Calculated properties

DFT (r2SCAN) gives Ga3AlBSb5 [R3m] (+3% biaxial strain in the (0001) plane) a density of states within about 0.2 eV of the Fermi energy of 0.051 states/eV per atom, a strain energy per atom of 18.38 meV/atom and an average of the two in-plane principal stresses (tension taken as positive) of 3.457 GPa.
DFT (r2SCAN) predicts that Cd3ZnS3Se [P4/mmm] has a density of states within about 0.2 eV of the Fermi energy of 0.148 states/eV per atom.
DFT-PBEsol predicts that the magnesium tin zinc selenide MgSnZnSe3 [P3m1] has a density of states within about 0.2 eV of the Fermi energy of 0.062 states/eV per atom.
DFT (LDA) predicts that the Ti-Ir compound Ti5Ir [P4/mmm] has a density of states within about 0.2 eV of the Fermi energy of 1.300 states/eV per atom.
WC gives the Cr-Ru compound CrRu3 [Pm-3m] (at the lattice parameters of CrCo3) a density of states within about 0.2 eV of the Fermi energy of 0.820 states/eV per atom, an average Fermi velocity of 5.789 10⁵ m/s and a largest local spin magnetic moment μ_spin of 0.000 Bohr magnetons.
DFT-PBEsol predicts that the Ir-Co compound Ir2Co5 [R-3m] ((0001) plane strained biaxially by +2.25%) has a density of states within about 0.2 eV of the Fermi energy of 1.379 states/eV per atom, a near-E_F spin polarization of -30.51 %, a largest local spin magnetic moment μ_spin of 1.745 Bohr magnetons, a strain energy per atom of 20.62 meV/atom and an average of the two in-plane principal stresses (tension taken as positive) of 11.93 GPa.
hybrid DFT (HSE06) gives the Rh-Ni-Cu-Al compound RhNiCu3Al5 [P4mm] a density of states within about 0.2 eV of the Fermi energy of 0.237 states/eV per atom.
WC predicts that the Mg-Y-Au compound MgYAu2 [P63/mmc] has a density of states within about 0.2 eV of the Fermi energy of 0.623 states/eV per atom.
DFT (r2SCAN) predicts that D019 Fe3Ge [P63/mmc] (under uniaxial strain of +2.4% in the [0001] direction, other dimensions fixed) has a density of states within about 0.2 eV of the Fermi energy of 0.548 states/eV per atom, a near-E_F spin polarization of -26.65 %, a largest local spin magnetic moment μ_spin of 2.671 Bohr magnetons, a strain energy per atom of 6.182 meV/atom and a tension-positive uniaxial stress of 6.527 GPa. Experiment gives unstrained Fe3Ge (hexagonal kagome, Mn3Sn type, P63/mmc) an ordered moment of 2 μB (for Fe).
optB88-vdW predicts that TiSi3NbC5 [P3m1] (uniaxially strained by -1% along [0001]) has a density of states within about 0.2 eV of the Fermi energy of 0.320 states/eV per atom.
rev-vdW-DF2 gives MoZrSe3Te [Pm] a density of states within about 0.2 eV of the Fermi energy of 0.652 states/eV per atom.
HSE12 gives the Nb-Ru-Li compound NbRu2Li [Fm-3m] (at the lattice parameters of NbRu2Zn) a density of states within about 0.2 eV of the Fermi energy of 0.483 states/eV per atom and an average Fermi velocity of 6.319 10⁵ m/s.
DFT (r2SCAN) predicts that CrB-type vanadium monoboride (under uniaxial strain of -4.5% in the [010] direction, other dimensions fixed) has a density of states within about 0.2 eV of the Fermi energy of 0.267 states/eV per atom, an average Fermi velocity of 3.915 10⁵ m/s, a strain energy per atom of 43.56 meV/atom and a tension-positive uniaxial stress of -36.23 GPa.
DFT (LDA) predicts that Zr4P3O [Cmmm] (+1.2% shear strain between [001] and [010]) has a density of states within about 0.2 eV of the Fermi energy of 0.499 states/eV per atom, a strain energy per atom of 0.370 meV/atom and a shear stress of 0.636 GPa.
vdW-DF2 gives the Hf-Pd compound Hf5Pd [Cmmm] (under uniaxial strain of +1% in the [100] direction, other dimensions fixed) a density of states within about 0.2 eV of the Fermi energy of 1.414 states/eV per atom, a strain energy per atom of 1.238 meV/atom and a tension-positive uniaxial stress of 1.683 GPa.
r²SCAN+D3(BJ) predicts that ZrPoTe [P63mc] has a density of states within about 0.2 eV of the Fermi energy of 0.306 states/eV per atom.
hybrid DFT (HSE06) predicts that Hf2Si (dihafnium silicide) [I4/mcm] has a density of states within about 0.2 eV of the Fermi energy of 0.254 states/eV per atom.
PBEsol+SOC gives the Co-Pd compound CoPd [Pmma] ((001) plane strained biaxially by +3%) a density of states within about 0.2 eV of the Fermi energy of 1.220 states/eV per atom, a largest local spin magnetic moment μ_spin of 1.931 Bohr magnetons and a highest atom-resolved orbital moment m_L in absolute value of 0.098 Bohr magnetons. In the lab, unstrained CoPd (alloy, Fm-3m) shows an ordered moment of 2 μB (for Co, neutron diffuse scattering).
WC gives HfPd2In [P4/mmm] (+0.8% biaxial strain in the (001) plane) a density of states within about 0.2 eV of the Fermi energy of 0.527 states/eV per atom and an average Fermi velocity of 3.941 10⁵ m/s.
DFT (r2SCAN) predicts that PtCu3 [Pmm2] (-3% uniaxial strain along [010]) has a density of states within about 0.2 eV of the Fermi energy of 0.294 states/eV per atom, an average Fermi velocity of 6.718 10⁵ m/s, a strain energy per atom of 8.459 meV/atom and a tension-positive uniaxial stress of -6.653 GPa.
DFT-PBEsol predicts that the Zr-Mn-Ga compound Zr2Mn3Ga [R-3m] (under 5 GPa pressure) has a density of states within about 0.2 eV of the Fermi energy of 1.000 states/eV per atom.
DFT (LDA) predicts that the strontium iron zinc oxide Sr2FeZnO6 [Fm-3m] has a density of states within about 0.2 eV of the Fermi energy of 0.476 states/eV per atom, a near-E_F spin polarization of -73.49 % and a largest local spin magnetic moment μ_spin of 2.157 Bohr magnetons.
HSE03 gives the Ti-Mo compound Ti5Mo4 [P-3m1] ((10-10) plane strained biaxially by -1.2%) a density of states within about 0.2 eV of the Fermi energy of 0.855 states/eV per atom, a strain energy per atom of 3.938 meV/atom and an average of the two in-plane principal stresses (tension taken as positive) of -3.249 GPa.
hybrid DFT (HSE06) predicts that the Fe-Ir-In compound FeIr4In3 [P4/mmm] has a density of states within about 0.2 eV of the Fermi energy of 0.280 states/eV per atom, a near-E_F spin polarization of -29.75 % and a largest local spin magnetic moment μ_spin of 3.764 Bohr magnetons.